Ti3Pt3Ge2Si (P3m1, trigonal) (ε_biax = -0.5% in the (0001) plane) was studied in PET-OMat-S (machine-learned potential), where its cell volume per atom equals 17.5 Å3/atom.
Within DFT (PBEsol), a two-dimensional structure of ZrSeTe is found to have a N(E) within ~0.2 eV of EF of 0.269 states/eV per atom.
HfZr2TaN4 (P4mm, tetragonal) was studied in DFT (PBE), where its N(E) within ~0.2 eV of EF equals 0.343 states/eV per atom.
zinc-blende gallium nitride (F-43m, cubic) (+2.4% [001] uniaxial strain) was studied in Tersoff (force field) (remark: without LO-TO splitting), where its highest phonon wavenumber at q = 0 (without LO–TO splitting) equals 781 cm-1. Experimentally, unstrained GaN (F-43m) has a highest zone-centre phonon of 552 cm⁻¹.
Within HSE06@PBE, Na2H2SbCl (Pm) (at 3 GPa) is found to have a calculated bandgap energy of 1.06 eV.
Within DFT (PBEsol), Mn2AuZn (P4/mmm, tetragonal) is found to have a magnetic moment of 0.00 μ_B/atom.
Within DFT-LDA, Na2Mn2CS (P4mm, tetragonal) is found to have a ΔEf of -0.22 eV/atom.
Within GLLB-SC, K2PtC2 (P-3m1, trigonal) (ε_biax = +2% in the (0001) plane) (remark: doubtful: the differences between the cells may be largely numerical noise or rounding) is found to have a hole eff. mass (directional harmonic avg.) of 0.570 m_e.